DFT results

compound & symmetry & system & expt. & functional & remark & result \\
\hline
tetragonal strontium nickel tungstate & - & - & - & PBE0 & not the ground state & net spin moment 0.20 Bohr magnetons per atom \\
B2AsSb & P3m1 & -0.8% biaxial strain in the (0001) plane & - & PBEsol & - & E_strain 2.058 meV atom⁻¹; mean biaxial stress (tension positive) -2.608 GPa \\
MoW₃Se₄Te₄ & Pm & - & - & rev-vdW-DF2 & doubtful & directionally averaged hole effective mass (harmonic mean) 1.326 m_e \\
B3Al2Sb5 & C2 & - & - & HSE06@PBE & - & calculated lowest direct bandgap 1.855 eV \\
HfNi2Si2 & I4/mmm & +2% uniaxial strain along [001], other dimensions held & - & r²SCAN & - & calculated band gap 0.00 eV \\
osbornite (titanium(III) nitride) & - & +1.6% uniaxial deformation along [111] & unstrained TiN (Fm-3m): volume = 9.51 Å³/atom (diffraction) & GFN1-xTB (tight binding) & - & V/N 9.2 A^3/atom \\
NbTaLiNaO₆ & R3 & (0001) biaxial strain, ε = +0.75% & - & PBEsol & - & strain along the (0001) plane normal -0.411 % \\
Zr₃SrBa₂O₉ & Pmm2 & - & - & PBEsol & - & E_f -3.36 eV/atom \\
Sb₃InO₄S₂ & Amm2 & pressurized to 8 GPa & - & PBEsol & - & unit cell dimension a 5.074 Å; unit-cell edge length b 5.076 Å; lattice constant c 11.28 Å; calculated density 6.951 g/cc; avg. NN distance r_NN 2.283 Å \\
Nb₂Si₃C₅ & R3m & - & - & revPBE & - & DOS within ~0.2 eV of E_F 0.395 states/eV per atom \\
In2Mn4O9 & C2/m & - & - & r²SCAN & - & net spin moment 1.00 Bohr magnetons per atom \\
In2NP & P3m1 & - & - & PET-MAD-S 1.6 (machine-learned potential) & - & lowest zone-center optical phonon frequency (negative if imaginary) 69.11 cm-1 \\
TiPt₆Si₂ & P6̄ & - & - & rSCAN & - & calculated band gap 0.00 eV \\
VNbHf₂N₄ & C2/m & -1.6% uniaxial deformation along [010] & - & PBEsol & - & V/N 10.4 A^3/atom \\
Sr₂AsF & P4/mmm & (001) biaxial strain, ε = -2% & - & SevenNet-l3i5 (machine-learned potential) & - & lowest zone-center optical phonon frequency (negative if imaginary) 33.19 cm-1 \\
cubic perovskite cesium strontium trifluoride & - & - & - & HSE06 & - & calculated lowest direct bandgap 8.459 eV \\
MnCdSe₂ & Pm & - & - & LDA (VWN) & - & highest spin moment of any atom 4.128 μ_B \\
Bi4S3Te3 & R3m & +4.5% biaxial strain in the (001) plane & - & PBE+D3(BJ) & - & strain along the (001) plane normal -5.326 % \\
GeSb₂SeTe₃ & - & nanosheet, isotropic in-plane strain of +1% & - & HSE06@PBE & - & calculated band gap 0.45 eV \\
Cu₂Ni & C2/m & - & - & PBEsol & - & E_f 0.04 eV/atom \\
ZnCdGeO₄ & Pmma & - & - & PBEsol & - & effective mass of electrons 0.15 m_e \\
Bi₂PbS₂Te₂ & I4̄m2 & - & - & PBE & - & V/N 31.5 A^3/atom \\
Ta₂CS & R3̄m & (101̄0) biaxial strain, ε = -2.4% & - & PBE & - & DOS within ~0.2 eV of E_F 0.324 states/eV per atom; average v_F 5.918 10⁵ m/s \\
Cu2FCl & P4/mmm & at 8 GPa & - & AM05 & doubtful & DOS within ~0.2 eV of E_F 0.031 states/eV per atom \\
VTaSe₅ & I4mm & pressurized to 4 GPa & - & PET-MAD-S 1.6 (machine-learned potential) & - & V/N 33.4 A^3/atom \\
Hf2Zr2C3N & R-3m & +2.4% biaxial strain in the (0001) plane & - & r²SCAN & - & DOS within ~0.2 eV of E_F 0.149 states/eV per atom \\
Ni₂Rh₃La₂B₄ & Fmmm & - & - & PBE & - & highest spin moment of any atom 0.000 μ_B \\
Ni₂SSe & P6̄m2 & - & - & PBEsol & - & unit cell dimension a 3.522 Å; lattice constant c 5.119 Å; calculated density 6.896 g/cc; avg. NN distance r_NN 2.390 Å \\
Zn8S5Se3 & P3m1 & +1% biaxial strain in the (0001) plane & - & r²SCAN & - & strain along the (0001) plane normal -0.590 % \\
Sn₂Ca₂Se₃Te₃ & Cm & - & - & MACE-MPA-0 (machine-learned potential) & doubtful: it relaxed to a cell whose proportions differ from the given one's by over 8% & V/N 31.7 A^3/atom \\
NiFe₂MnGe₂ & P3m1 & - & - & MACE-MPA-0 (machine-learned potential) & without LO-TO splitting & highest Γ-point phonon frequency 252 cm-1 \\
platinum monosilicide (PtSi) & P6₃mc & - & - & r²SCAN & - & DOS within ~0.2 eV of E_F 0.290 states/eV per atom; average v_F 10.20 10⁵ m/s; VRH shear modulus G 11.07 GPa; VRH-averaged elastic modulus E 32.18 GPa; energy relative to the Pnma phase 275.2 meV atom⁻¹; Poisson's ratio ν_H in the Hill approximation 0.454 \\